According to PET-MAD-S 1.6 (machine-learned potential), Mo$_{2}$NbW in Fm$\bar{3}$m, cubic (remark: without LO-TO splitting) has a highest phonon wavenumber at q = 0 (without LO–TO splitting) of 209 1/cm. As measured, OZn (P63mc) has a highest zone-centre phonon of 551.7 cm⁻¹ (single crystal, 10 K, inelastic neutron scattering). At the DFT (PBEsol) level, OZn in F$\bar{4}$3m, cubic (remark: without LO-TO splitting) shows a highest phonon wavenumber at q = 0 (without LO–TO splitting) of 385 1/cm.